Simulation summary

- γ-P3N5, +2.4% biaxial strain parallel to (001): GGA-PBEsol length of lattice vector a 2.681 angstrom, cell length b 13.22 angstrom, c-axis lattice parameter 4.376 angstrom, theoretical density 3.488 g cm⁻³, mean nearest-neighbor separation 1.671 angstrom, shortest bond length from N to its first coordination sphere 1.591 angstrom [measured: P3N5 (Imm2): a = 2.613 Å (powder XRD, on the paper's own axes); unstrained P3N5 (γ, Imm2): density 3.65 g/cm³]
- cubic perovskite CsCaBr3: r²SCAN+D3(BJ) volume per atom 36.5 Å3/atom
- YScGaN3 (space group I4mm): GGA-PBE volume per atom 12.4 Å3/atom
- Cd3S2Se (space group P3m1), -1% uniaxial deformation along [0001]: GGA-PBEsol calculated smallest direct gap 0.579 eV